Simulation summary

bismuth sulfide (Bi2S3) [R-3c], ε_[0001] = -0.8%, uniaxial | hybrid DFT (HSE06) | calculated band gap 1.8 eV [measured: unstrained Bi2S3 (Pnma): band gap 1.3 eV (direct)]
strontium tin chloride (SrSnCl6) [Fm-3m] | hybrid DFT (HSE06) | calculated band gap 3.5 eV
barium niobium oxide (BaNb2O6) [C2/m] | r2SCAN+D3(BJ) | calculated band gap 3.9 eV [measured: BaNb2O6 (C2221): band gap 3.84 eV (powder, diffuse reflectance)]
intermetallic Rh2Ni3 [Immm], (100)-plane biaxial strain: -1.5% | DFT-PBEsol | calculated band gap 0.0 eV
Cs2AgAuTiS4 [C222], at 1 GPa | PBEsol+DMFT | calculated band gap 1.4 eV
Sc3Ir3Co3AlIn2 [Imm2] | HSE12s | calculated band gap 0.0 eV
B19 WIr [Pmma], (010)-plane biaxial strain: -1.5% | DFT (LDA) | calculated band gap 0.0 eV
BaAg2Si2 [I4/mmm], +2% biaxial strain in the (110) plane | HISS | calculated band gap 0.0 eV
BaCaOSe [P6_3mc] | LC-ωPBE | calculated band gap 8.7 eV
titanium manganese antimonide (TiMnSb) [P4/nmm] | MS0 | calculated band gap 0.0 eV
intermetallic Sr2PtAl [R3m], ε_[11-20] = +2%, uniaxial | HISS | calculated band gap 0.0 eV
AgGa3P2Se2 [P-4m2] | hybrid DFT (HSE06) | calculated band gap 1.6 eV
rubidium cesium technetium oxide (Rb2CsTcO4) [I-4] | hybrid DFT (HSE06) | calculated band gap 2.3 eV
intermetallic TiV2Ir [P4_2/mmc] | DFT (LDA) | calculated band gap 0.0 eV
beryllium cadmium selenide (BeCdSe2) [P-4m2], (001)-plane biaxial strain: +1% | B3PW91 | calculated band gap 2.8 eV
intermetallic Cu2IrMg [P4/mmm] | MS-B86bl | calculated band gap 0.0 eV
CaSeO4 [I-4] | DD-PBE0 | calculated band gap 9.7 eV
In6AlAs6Sb [R3m] | GAM | calculated band gap 0.0 eV
MgAu2S4 [I41/a] | WC | calculated band gap 0.7 eV
intermetallic BaAu2Sn2 [I4/mmm], under +4.5% shear between [110] and [001] | DFT (r2SCAN) | calculated band gap 0.0 eV
zinc tantalum vanadium oxide (ZnTaVO6) [P1], (001)-plane biaxial strain: +2% | DFT-PBEsol | calculated band gap 2.5 eV
BaAg2SnS2Se2 [C2], -1% biaxial strain in the (001) plane | hybrid DFT (HSE06) | calculated band gap 1.1 eV
intermetallic TiW [Cmm2] | HLE17 | calculated band gap 0.0 eV
Al2Ge2O7 [C2/m] | r2SCAN+D3(BJ) | calculated band gap 4.6 eV
C11b Cr2Al, ε_[100] = -2%, uniaxial | hybrid DFT (HSE06) | calculated band gap 0.0 eV
copper cadmium lead sulfide (Cu2CdPbS4) [I-42m], in the unit cell of Cu2CdGeS4 | DFT-PBEsol | calculated band gap 0.0 eV
intermetallic ScAu5 [P-62m] | DFT-PBEsol | calculated band gap 0.0 eV
GeGaSbS [P3m1] | PBEsol+D3(BJ) (remark: doubtful: it relaxed to a cell whose proportions differ from the given one's by over 8%) | calculated band gap 0.3 eV
Re3Ru5 [P-6m2] | DFT-PBEsol | calculated band gap 0.0 eV
B1 ZnO | PBE0@PBE | calculated band gap 3.4 eV [measured: ZnO (P63mc): band gap 3.3 eV (298 K)]
YCd2PO6 [R-3] | evGW0@r2SCAN | calculated band gap 3.9 eV
Rb2TlAsO4 [Imm2] | PBEsol0 | calculated band gap 5.6 eV